Simulation summary

Calculations on Li2NiZnGa2 in P-3m1 with r²SCAN yield a calculated band gap Eg of 0.0 eV.
Calculations on rhombohedral CaCdTi2O6 in R3 with HSE06 yield a calculated band gap Eg of 4.4 eV.
In the lab, BiSeI (Pnma) shows a band gap of 1.32 eV (SbSI type). With HSE06, we obtain for BiSeI in Pnma a calculated band gap Eg of 1.6 eV.
With G0W0 with spin-orbit coupling, we obtain for rhombohedral Cs2K2ZnP2 in R-3m a calculated band gap Eg of 2.1 eV.
With r2SCAN+D4, we obtain for monoclinic Sb2OS2 in P21/c a calculated band gap Eg of 1.1 eV.
Calculations on orthorhombic RbY(SeO3)2 in Pnma with r²SCAN yield a calculated band gap Eg of 4.8 eV.
Calculations on rhombohedral NaSm(CO3)2 in R-3 with HSE06 (remark: 4f levels left out) yield a calculated band gap Eg of 6.4 eV.
With HSE06, we obtain for triclinic HgGaF4 in P-1 a calculated band gap Eg of 3.6 eV.
Calculations on orthorhombic Cu9P in Cmmm with r²SCAN yield a calculated band gap Eg of 0.0 eV.
With G0W0 with spin-orbit coupling, we obtain for rhombohedral KInS2 in R-3m a calculated band gap Eg of 3.2 eV.
With HSE06, we obtain for tetragonal TlBH4 in P4/nmm a calculated band gap Eg of 4.1 eV.
Calculations on orthorhombic SrBr2 in Pnma with HSE06 yield a calculated band gap Eg of 5.7 eV.
Calculations on hexagonal Zr6RuSb2 in P-6 with r²SCAN yield a calculated band gap Eg of 0.0 eV.
Calculations on Hf3Pt4Sb4 in P-43m with r²SCAN yield a calculated band gap Eg of 1.3 eV.
Calculations on tetragonal Li2BePCl in P4/nmm with HSE06 yield a calculated band gap Eg of 2.1 eV.
Experiment gives Pd2ZrAl (Fm-3m) a band gap of 0 eV (Heusler, a metal, no gap). Calculations on L21 Pd2ZrAl with r²SCAN yield a calculated band gap Eg of 0.0 eV.
With DD-r2SCANH with spin-orbit coupling, we obtain for rhombohedral ordered Mg0.5Cd0.5O in R-3m a calculated band gap Eg of 4.0 eV.
With r²SCAN, we obtain for rhombohedral LiICl6 in R-3 a calculated band gap Eg of 2.6 eV.
Calculations on trigonal BaMg2N2 in P-3m1 with HSE06 yield a calculated band gap Eg of 1.9 eV.
Experimentally, ScPO4 (I41/amd) has an optical gap of 7.5 eV (powder, exciton peak in VUV luminescence excitation spectrum). With HSE06, we obtain for orthorhombic ScPO4 in Cmcm a calculated band gap Eg of 6.2 eV.
With HSE06, we obtain for hexagonal Ba4Ti3SnO12 in P63mc a calculated band gap Eg of 3.9 eV.
Calculations on monoclinic Ca(OH)I in C2/m with HSE06 yield a calculated band gap Eg of 4.9 eV.
With HSE06, we obtain for trigonal KP2N3F2 in P321 a calculated band gap Eg of 6.2 eV.
With an optimally tuned hybrid with spin-orbit coupling, we obtain for orthorhombic Cs2MoSe4 in Pnma a calculated band gap Eg of 2.4 eV.